SCAN gives the (010) facet of monoclinic ordered Ga₀.₇₅Al₀.₂₅As (Cm) (4.1 Å thick film) an electron affinity of 3.7 eV.
HSE06 predicts that a 2D slab of hexagonal WS₂ (P6₃/mmc) (1 monolayer) has an electron affinity of 3.7 eV. When WS2 (R3m) is measured, the electron affinity is 3.62 eV (film, 1 layer, inverse photoemission with UPS).
optB88-vdW gives the (112̄0) facet of rhombohedral ordered Sr₀.₂Ca₀.₈S (R3̄m) (6.1 Å thick film) an electron affinity of 2.4 eV.
r²SCAN+rVV10 predicts that a sheet of gamma-GaSe (R3m) (1 layer) has an electron affinity of 3.6 eV. Experiment gives GaSe (phase not stated) an electron affinity of 3.35 eV.
PBE+D3(BJ) predicts that a sheet of BiSbTe3 has an electron affinity of 4.4 eV.
r²SCAN predicts that the (100) surface of RbAuS (Cmcm) (16.5 Å film) has an electron affinity of 2.0 eV.
GGA-PBEsol gives the (110) facet of thortveitite-type In₂Ge₂O₇ (C2/m) (5.3 Å thick film) an electron affinity of 5.8 eV.
GGA-PBEsol gives the (11-20) surface of ScGaN2 (R-3m) (9.3 Å film) an electron affinity of 2.9 eV.